Calculated properties

Within r2SCAN+rVV10, C₁₇H₁₃NO (space group P-1) is found to have a mean atomic volume of 9.2 Å^3/atom.
Rb2Y2HfS6 (space group C2/m) was studied in r2SCAN+rVV10, where its mean atomic volume equals 27.8 Å^3/atom.
Within r2SCAN+rVV10, RbCeScSe5 (space group Cmcm) is found to have a mean atomic volume of 27.5 Å^3/atom.
Within r2SCAN, Ni₂RhZn₆ (space group P-3m1) is found to have a mean atomic volume of 12.8 Å^3/atom.
Within r2SCAN, Fe₃Rh₄Zn (space group Pmmm) is found to have a mean atomic volume of 13.4 Å^3/atom.
KZrF₅ (space group P-1) was studied in r2SCAN, where its mean atomic volume equals 13.7 Å^3/atom. Experiment gives KZrF5 (P-1) a volume of 13.64 Å³/atom (293 K, diffraction).
MgCoIn₄ (space group I4/mcm) was studied in r2SCAN, where its mean atomic volume equals 21.3 Å^3/atom.
Sc₃CrMn₈ (space group P1) was studied in r2SCAN, where its mean atomic volume equals 16.7 Å^3/atom.
Within r2SCAN, Pb₃P₄O₁₃ (space group P-1) is found to have a mean atomic volume of 13.9 Å^3/atom. In the lab, it shows a volume of 13.81 Å³/atom (diffraction).
Within r2SCAN+U, RbNb3VCl11 (space group Pnma) is found to have a mean atomic volume of 24.2 Å^3/atom. Measurements on it find a volume of 23.35 Å³/atom (293 K, diffraction).
Within r2SCAN, Ag₃Zn₂F₇ (space group I4/mmm) is found to have a mean atomic volume of 13.2 Å^3/atom.
Within r2SCAN, Am₂ClF₆ (space group C2/m) is found to have a mean atomic volume of 15.2 Å^3/atom.